SnCdNa2SeS3 [P1] by MACE-MPA-0 (machine-learned potential) => formation enthalpy -0.79 eV/atom
SrSi2 (strontium disilicide) [P63mc] by PET-MAD-S 1.6 (machine-learned potential) => formation enthalpy -0.38 eV/atom [expt.: SrSi2 (I41/amd): formation enthalpy -120.9 kJ/mol (298 K, Knudsen effusion mass spectrometry and weight loss)]
GaAl3Bi4 [P-4m2] by PET-OMat-S (machine-learned potential) => volume 33.7 A^3/atom
Nb2ZrC [Cmmm] by PBEsol+DMFT => largest long-lived d-shell local moment in the paramagnetic state 0.088 μ_B, largest equal-time local magnetic moment of any d shell 1.701 μ_B, mass enhancement m*/m 1.050
ZrLi2K2Se4 [C2/m] by PET-OMat-S (machine-learned potential) => minimum optical phonon frequency ω_min at the Γ point (imaginary modes negative) 39.48 cm^-1
AuNbTi2 [P4/mmm], on the lattice of Zr2NbAu by r²SCAN (remark: doubtful; without LO-TO splitting) => ω_max(Γ) 202 cm^-1
MoSSe [Cm], +1.5% biaxial strain in the (100) plane by GW (G0W0@r²SCAN) => theoretical direct gap Eg,dir 1.778 eV
ordered TaGe0.5Si1.5 [P4/nmm] by r²SCAN+D3(BJ)-ATM+SOC => volume 14.7 A^3/atom
ordered Hg0.6Zn0.4Te [I-4m2], -1.2% uniaxial strain along [001] by Stillinger-Weber (force field) (remark: without LO-TO splitting) => ω_max(Γ) 259 cm^-1
CuCdLa2Si2 [P-6m2] by GGA-PBEsol => minimum optical phonon frequency ω_min at the Γ point (imaginary modes negative) 44.15 cm^-1
Cd3BeSeTe3 [Pmm2] by GGA-PBEsol => minimum optical phonon frequency ω_min at the Γ point (imaginary modes negative) 27.11 cm^-1
Ce2N2Se [P-3m1], -3% biaxial strain in the (0001) plane, other dimensions held by rev-vdW-DF2 => theoretical band gap Eg 0.85 eV
ordered Zr0.5Ti0.5TaSi [Cm] by MACE-MPA-0 (machine-learned potential) => volume 16.8 A^3/atom
BiInHgSe [R3m] by r²SCAN => density 7.274 g/cc, mean nearest-neighbour (NN) spacing 2.731 Å, lattice parameter a 4.636 Å, lattice constant c 22.20 Å, average nearest-neighbor distance at the 4-coordinate Bi site 2.860 Å
Sn4Ni [I4/mmm], +2.4% biaxial strain in the (001) plane by GGA-PBEsol => average DOS within approximately ±0.2 eV of the Fermi level 0.523 states/eV per atom, E(ε) − E(0) 11.80 meV per atom, average in-plane stress (σxx + σyy)/2 (tensile > 0) 3.287 GPa
YZr3 [P4/mmm] by r²SCAN+SOC => volume 25.5 A^3/atom
In3Ta [I4/mmm] by optB86b-vdW => formation enthalpy 0.24 eV/atom
monoclinic gallium(III) selenide, +1.6% biaxial strain in the (001) plane by DFT-LDA => volume 24.5 A^3/atom [expt.: unstrained Ga2Se3 (Cc): volume 24.56 Å³/atom (diffraction)]
HfS3 (hafnium trisulfide) [P21/m], +5.4% shear strain between [100] and [010] by DFT-LDA => minimum optical phonon frequency ω_min at the Γ point (imaginary modes negative) 75.41 cm^-1
NiVBaP2 [I-4m2], +0.8% biaxial strain in the (110) plane by SevenNet-0 (machine-learned potential) => minimum optical phonon frequency ω_min at the Γ point (imaginary modes negative) 78.39 cm^-1
W3Te [Pm-3n] by GGA-PBEsol => bulk modulus K 247 GPa
Au4CuY [R3m] by HSE => average DOS within approximately ±0.2 eV of the Fermi level 0.471 states/eV per atom
TlCd2AgSe4 [I-42m] by PET-OMAD-S (machine-learned potential) => bulk modulus K 49 GPa
Cu5Ag [P4/mmm], +0.75% uniaxial strain along [110] by WC => average DOS within approximately ±0.2 eV of the Fermi level 0.295 states/eV per atom, E(ε) − E(0) 0.184 meV per atom, longitudinal stress in uniaxial tension (+) or compression (−) 0.314 GPa
Zn2RuCa [P4/mmm] by HSE12+SOC => theoretical band gap Eg 0.00 eV
PdK2Se2 [Cmc21] by GGA-PBEsol => G_VRH 11.49 GPa, isotropic Young's modulus in the Voigt–Reuss–Hill (VRH) scheme 30.56 GPa, νH 0.330, longitudinal wave velocity of the polycrystalline aggregate 3.293 km s⁻¹, transverse wave speed cT in a polycrystalline solid 1.659 km s⁻¹
ordered PbSe0.5S0.25Te0.25 [Cm], +2% uniaxial strain along [001] by GGA-PBEsol (remark: without LO-TO splitting) => ω_max(Γ) 172 cm^-1
Co8Ru [I4/mmm] by r²SCAN => volume 11.3 A^3/atom
Ti2YN3 [I4/mmm], at 1.5 GPa by HSE => average DOS within approximately ±0.2 eV of the Fermi level 0.280 states/eV per atom
BaHCl (barium hydride chloride) [P4/nmm] by GGA-PBEsol => volume 22.2 A^3/atom [expt.: volume 23.32 Å³/atom (diffraction)]
NiFe2Mn [I4/mmm], +2% biaxial strain in the (001) plane, other dimensions held by HSE12s => theoretical band gap Eg 0.00 eV
LiHgBiF6 [P3], +0.5% uniaxial strain along [0001] by r²SCAN => static dielectric constant 38.0